Simulation summary

AgBiF₄ (I4₁/amd, No. 141) (+1.6% biaxial strain parallel to (001)) was studied in CAM-B3LYP (remark: without LO-TO splitting), where its highest Γ-point phonon frequency equals 423 cm⁻¹.

CdSnAsSb (R3m) (+4.5% uniaxial strain along [0001]) was studied in GGA-PBEsol (remark: without LO-TO splitting), where its highest Γ-point phonon frequency equals 211 cm⁻¹.

Within GGA-PBEsol, Cd₇S₈Zn (P3m1, No. 156) (remark: without LO-TO splitting) is found to have a highest Γ-point phonon frequency of 320 cm⁻¹.

Within GGA-PBEsol, Fe2CoIr6 (P-31m) (+1.5% biaxial strain in the (0001) plane) (remark: without LO-TO splitting) is found to have a highest Γ-point phonon frequency of 288 cm⁻¹.

GaIr₂Mg (P4/mmm, No. 123) (-0.75% biaxial strain parallel to (100)) was studied in r²SCAN (remark: without LO-TO splitting), where its highest Γ-point phonon frequency equals 367 cm⁻¹.

Within r²SCAN, Al₂AsGa₂N₅ (R3m, No. 160) (remark: without LO-TO splitting) is found to have a highest Γ-point phonon frequency of 717 cm⁻¹.

SnPt2S4Se2 (P3m1) (+1.5% uniaxial strain along [1-100]) was studied in HSE06+D3(BJ) (remark: without LO-TO splitting), where its highest Γ-point phonon frequency equals 353 cm⁻¹.

ScHfAl4 (F-43m) was studied in vdW-DF-cx (remark: without LO-TO splitting), where its highest Γ-point phonon frequency equals 493 cm⁻¹.

CdF₂H₂MgO₂ (Pm, No. 6) was studied in r2SCAN+D3(BJ)-ATM (remark: without LO-TO splitting), where its highest Γ-point phonon frequency equals 3631 cm⁻¹.

Within GGA-PBEsol, CaLiP (P4/nmm, No. 129) (remark: without LO-TO splitting) is found to have a highest Γ-point phonon frequency of 437 cm⁻¹.

trigonal barium disilicide (-1.5% biaxial strain parallel to (101̄0)) was studied in SOGGA (remark: without LO-TO splitting), where its highest Γ-point phonon frequency equals 445 cm⁻¹. When BaSi2 (orthorhombic, Pnma) is measured, the highest zone-centre phonon is 486 cm⁻¹ (film, Raman microscopy).

wurtzite indium antimonide (-4.5% biaxial strain parallel to (0001)) was studied in PET-OMAD-S (machine-learned potential) (remark: without LO-TO splitting), where its highest Γ-point phonon frequency equals 187 cm⁻¹. As measured, unstrained InSb (zincblende, F-43m) has a highest zone-centre phonon of 179.6 cm⁻¹ (300 K, polarized micro-Raman).

BLa₂ (R3̄m, No. 166) was studied in SevenNet-l3i5 (machine-learned potential) (remark: without LO-TO splitting), where its highest Γ-point phonon frequency equals 225 cm⁻¹.

Within r²SCAN, SSc₂Se (R3̄m, No. 166) (remark: without LO-TO splitting) is found to have a highest Γ-point phonon frequency of 345 cm⁻¹.

Within HSE, Mg₂S₄TeZn₃ (R3m, No. 160) (+1.5% (0001) biaxial strain, out-of-plane dimension fixed) (remark: without LO-TO splitting) is found to have a highest Γ-point phonon frequency of 387 cm⁻¹.

Within GGA-PBEsol, rhombohedral barium titanate (at a pressure of 10 GPa) (remark: doubtful: two programs disagree under PBEsol; without LO-TO splitting) is found to have a highest Γ-point phonon frequency of 507 cm⁻¹. Experiment gives BaTiO3 (R3m) at ambient pressure a highest zone-centre phonon of 522 cm⁻¹ (single crystal, Raman scattering).

BeMg₃Se₂Te₂ (Pmm2, No. 25) was studied in SevenNet-l3i5 (machine-learned potential) (remark: without LO-TO splitting), where its highest Γ-point phonon frequency equals 399 cm⁻¹.

Pb₂S₃Se₂Zn₃ (R3m, No. 160) (same cell size and shape as Hg₂Zn₃S₃Se₂) was studied in PET-MAD-S 1.6 (machine-learned potential) (remark: without LO-TO splitting), where its highest Γ-point phonon frequency equals 331 cm⁻¹.

Within PET-OMAD-S (machine-learned potential), Rb2NaKH4 (Cmmm) (remark: without LO-TO splitting) is found to have a highest Γ-point phonon frequency of 826 cm⁻¹.

Within PET-MAD-S 1.6 (machine-learned potential), AlPt2Zn2Ga2 (R-3m) (remark: without LO-TO splitting) is found to have a highest Γ-point phonon frequency of 267 cm⁻¹.

CoPtRuW (Pmmm, No. 47) (same cell size and shape as WRuCoNi) was studied in GGA-PBEsol (remark: without LO-TO splitting), where its highest Γ-point phonon frequency equals 276 cm⁻¹.

Within HSE, AlV₂ (Cmcm, No. 63) (remark: without LO-TO splitting) is found to have a highest Γ-point phonon frequency of 389 cm⁻¹.

CuSiV₂ (P4/mmm, No. 123) was studied in GGA-PBEsol (remark: without LO-TO splitting), where its highest Γ-point phonon frequency equals 354 cm⁻¹.

BaPdSiZn₂ (I4mm, No. 107) was studied in vdW-DF3-opt2 (remark: without LO-TO splitting), where its highest Γ-point phonon frequency equals 275 cm⁻¹.

Br₆CdNa₂Sn (R3, No. 146) was studied in r²SCAN (remark: without LO-TO splitting), where its highest Γ-point phonon frequency equals 155 cm⁻¹.

PdSi₂ (Fm3̄m, No. 225) (same cell size and shape as NiSi₂) was studied in HSE (remark: without LO-TO splitting), where its highest Γ-point phonon frequency equals 401 cm⁻¹.

GaInNSb (P4/nmm, No. 129) was studied in HISS (remark: without LO-TO splitting), where its highest Γ-point phonon frequency equals 600 cm⁻¹.

Within r²SCAN, CoSi (Pnma) (remark: without LO-TO splitting) is found to have a highest Γ-point phonon frequency of 468 cm⁻¹. When CoSi (P213) is measured, the highest zone-centre phonon is 420 cm⁻¹ (single crystal, infrared reflectivity).

Within PET-OMat-S (machine-learned potential), γ′-Co₃Ti (remark: without LO-TO splitting) is found to have a highest Γ-point phonon frequency of 289 cm⁻¹.

Within r²SCAN, Lu2IrNi3 (R-3m) (remark: without LO-TO splitting) is found to have a highest Γ-point phonon frequency of 284 cm⁻¹.

Within PET-OMat-S (machine-learned potential), Mg2Zn5STe6 (R3m) (remark: without LO-TO splitting) is found to have a highest Γ-point phonon frequency of 353 cm⁻¹.

Within vdW-DF3-opt1, AlRh₂Ta (P4/mmm, No. 123) (remark: without LO-TO splitting) is found to have a highest Γ-point phonon frequency of 334 cm⁻¹.